DFT results

Within HSE06@PBE, PtSnS3Se (P3m1, trigonal) (-0.8% biaxial strain in the (0001) plane) is found to have a computed band-gap energy of 1.27 eV.
Experimentally, ScNbO4 (monoclinic wolframite-type, P2/c) has a band gap of 4.8 eV (powder, UV-vis diffuse reflectance). ScNbO4 (P-4m2) was studied in HSEsol, where its computed band-gap energy equals 3.27 eV.
Measurements on TiO2 (P42/mnm) find a band gap of 3.05 eV (rutile, 298 K). rutile TiO2 (P42/mnm) was studied in GW (G0W0@PBE), where its computed band-gap energy equals 3.10 eV.
Within HSE06@PBE, BaCaO2 (P4/mmm) (on the lattice of BaSrO2) is found to have a computed band-gap energy of 3.83 eV.
Sn2Ge2SSe3 (Pm) (at 1.5 GPa) was studied in r2SCAN+rVV10, where its computed band-gap energy equals 0.55 eV.
Within HSE06@PBE, the cadmium zinc telluride CdZnTe2 (P-4m2, tetragonal) (+1.6% uniaxial strain along [001]) is found to have a computed band-gap energy of 1.41 eV.
Within LDA, intermetallic Ni12CdAl3 (P4/mmm, tetragonal) is found to have a computed band-gap energy of 0.00 eV.
When CuYO2 (phase not stated) is measured, the optical gap is 3.5 eV. Within PBE0, delafossite CuYO2 (R-3m, rhombohedral) is found to have a computed band-gap energy of 4.70 eV.
cubic double perovskite AlSr2SbO6 (+2.25% uniaxial strain along [110]) was studied in PBE+D4, where its computed band-gap energy equals 1.26 eV.
TiSiO4 (P-421m, tetragonal) was studied in r2SCANh, where its computed band-gap energy equals 2.95 eV.
the calcium lead platinum oxide CaPbPt3O8 (R3m, rhombohedral) was studied in HSE06@PBE, where its computed band-gap energy equals 1.72 eV.
intermetallic TiPtCuAl3 (Amm2, orthorhombic) (at 6 GPa) was studied in r2SCAN, where its computed band-gap energy equals 0.00 eV.